DFT results

When CrPAs [No. 12] (sheared by +1.5% between the [010] and [001] axes) is calculated with DFT (PBEsol), the mean distance to the nearest neighbour is 2.344 Å, the shortest distance from As to its first shell of neighbours is 2.446 Å and the longest distance from As to its first shell of neighbours is 2.796 Å.
We ran LDA+U on double perovskite Ba2FeMoO6 [Fm-3m] (+0.75% uniaxial strain along [111]) and found that its net magnetic moment is 0.4 μB/atom. Experimentally, unstrained Ba2FeMoO6 (Fm-3m) has a saturation moment per atom of 0.372 μB (polycrystal, 10 K, SQUID magnetometry).
When ordered CdS0.5Te0.5 [No. 166] is calculated with WC, the density of states within about 0.2 eV of the Fermi level is 0.254 states/eV per atom and the mean Fermi velocity is 5.347 10⁵ m/s.
When ordered Sc0.4In0.2Al0.4N [No. 12] is calculated with DFT (PBEsol), the mean electron effective mass is 0.45 m_e.
When A-type Y2O3 [P-3m1] is calculated with CHGNet 0.3.0 (machine-learned potential), the lowest optical phonon at the zone centre (negative if imaginary) is 117.5 cm⁻¹.
When Sc2YN3 [P-3m1] is calculated with MACE-MPA-0 (machine-learned potential), the elastic constant C44 is 145.5 GPa, the Poisson's ratio (Hill average) is 0.191, the longitudinal speed of sound in a polycrystal is 8.878 km/s, the transverse speed of sound in a polycrystal is 5.488 km/s and the elastic Debye temperature is 773.8 K.
When RbCrTe2O8 [P321] is calculated with PBE+U, the largest spin moment on one atom is 2.900 μB.
We ran PW91 on Al2LuYO6 [No. 164] (under biaxial strain of +1.6% in the (0001) plane) and found that its computed band gap is 3.4 eV.
We ran DFT (PBEsol) on VTa2N3 [No. 174] (+1.6% strain applied along the [1-100] axis) and found that its lattice constant a is 5.138 Å, its lattice constant c is 2.814 Å, its density is 11.88 g/cm³, its mean distance to the nearest neighbour is 2.047 Å, its shortest distance from Ta to its first shell of neighbours is 2.015 Å and its longest distance from Ta to its first shell of neighbours is 2.139 Å.
We ran DFT (PBEsol) on L12 Pd3Fe (under biaxial strain of +0.8% in the (110) plane) and found that its density is 11.02 g/cm³, its mean distance to the nearest neighbour is 2.688 Å, its shortest distance from Fe to its first shell of neighbours is 2.688 Å, its longest distance from Fe to its first shell of neighbours is 2.727 Å and its strain normal to the (110) plane is -0.637 %.
We ran DFT (PBE) on ZnPbS2 [No. 156] and found that its mean electron effective mass is 0.45 m_e.
We ran SevenNet-l3i5 (machine-learned potential) on TiNbSi4 [F222] (+1.5% uniaxial strain along [001]) and found that its volume is 15 Å³/atom.
When Ca2FeTeO6 [Fm-3m] is calculated with DFT (PBEsol), the formation energy is -1.9 eV/atom.
We ran r2SCAN meta-GGA on ordered Ge0.5Si0.5C [No. 156] and found that its static dielectric constant is 10.
When MgCdZn2Te4 [Cm] is calculated with HSE06@PBE, the computed smallest direct gap is 2.047 eV.
We ran PET-OMat-S (machine-learned potential) on FeNa4O3 [No. 9] (+2% strain applied along the [001] axis) and found that its volume is 16 Å³/atom. In the lab, unstrained FeNa4O3 (Cc) shows a volume of 14.99 Å³/atom (diffraction).
When GaCr3O [No. 221] (under 10 GPa pressure) is calculated with DFT (PBEsol), the density of states within about 0.2 eV of the Fermi level is 0.907 states/eV per atom.
When a two-dimensional (2D) nanosheet of MoTaS2Se2 is calculated with DFT (PBE), the mean distance to the nearest neighbour is 2.477 Å, the height between the outermost atoms is 3.452 Å, the lattice constant a is 3.343 Å, the lattice constant b is 5.779 Å and the mean distance from the Ta site to its 6 nearest neighbours is 2.526 Å.
When Zn2SSe [P3m1] (-3.6% biaxial strain in the (0001) plane) is calculated with rVV10, the hole mass (harmonic mean over directions) is 0.338 m_e.
When TaTiZr2Si8 [No. 3] (sheared by +1.12% between the [100] and [010] axes) is calculated with DFT (PBEsol), the mean distance to the nearest neighbour is 2.563 Å, the shortest distance from Zr to its first shell of neighbours is 2.640 Å and the longest distance from Zr to its first shell of neighbours is 2.894 Å.
We ran PET-MAD-S 1.6 (machine-learned potential) on ordered HgS0.5Se0.5 [No. 156] (under biaxial strain of -2.4% in the (0001) plane) (remark: without LO-TO splitting) and found that its highest zone-center phonon frequency is 255 cm-1.
When HgInAsS3 [No. 9] (+1.5% biaxial (001) strain at constant perpendicular cell length) is calculated with DFT (PBE), the computed smallest direct gap is 1.053 eV.
When Zn2CuNi [No. 47] (under biaxial strain of -2.4% in the (010) plane) is calculated with PET-OMat-S (machine-learned potential), the lowest optical phonon at the zone centre (negative if imaginary) is 118.2 cm⁻¹.
We ran r2SCAN meta-GGA on TiFe2BaO6 [No. 146] and found that its hole mass (harmonic mean over directions) is 1.780 m_e and its largest spin moment on one atom is 3.950 μB.
We ran WC on MoSnO4F2 [No. 47] (under 4 GPa pressure) and found that its volume is 15 Å³/atom.
When B2 ruthenium aluminide is calculated with revTPSS, the volume is 13 Å³/atom. Experimentally, it has a volume of 13.39 Å³/atom (diffraction).
When ordered Hf0.5Zr0.5O2 [No. 88] (+1.6% strain applied along the [001] axis) is calculated with DFT (PBEsol), the mean electron effective mass is 0.85 m_e.
We ran DFT (PBE) on body-centered cubic silver (remark: doubtful) and found that its density of states within about 0.2 eV of the Fermi level is 0.290 states/eV per atom.
When ordered In0.8Al0.2As [No. 8] (+3% strain applied along the [010] axis) is calculated with r2SCANh, the computed band gap is 0.9 eV.
We ran GFN1-xTB (tight binding) on SnSi3 [R3m] (+0.5% uniaxial strain along [11-20]) (remark: without LO-TO splitting) and found that its highest zone-center phonon frequency is 457 cm-1.
When LiAlO2 [P3m1] is calculated with SevenNet-0 (machine-learned potential), the formation energy is -2.5 eV/atom. When LiAlO2 (P41212) is measured, the formation enthalpy is -1190 kJ/mol (298 K, Kubaschewski's thermochemical tables).
We ran r2SCAN meta-GGA on ordered Sc0.5Al0.5N [No. 123] and found that its shear modulus (Hill average) is 183.8 GPa, its Young's modulus (Hill average) is 436.3 GPa, its elastic constant C11 is 503.9 GPa, its elastic constant C12 is 54.13 GPa and its elastic constant C13 is 140.8 GPa.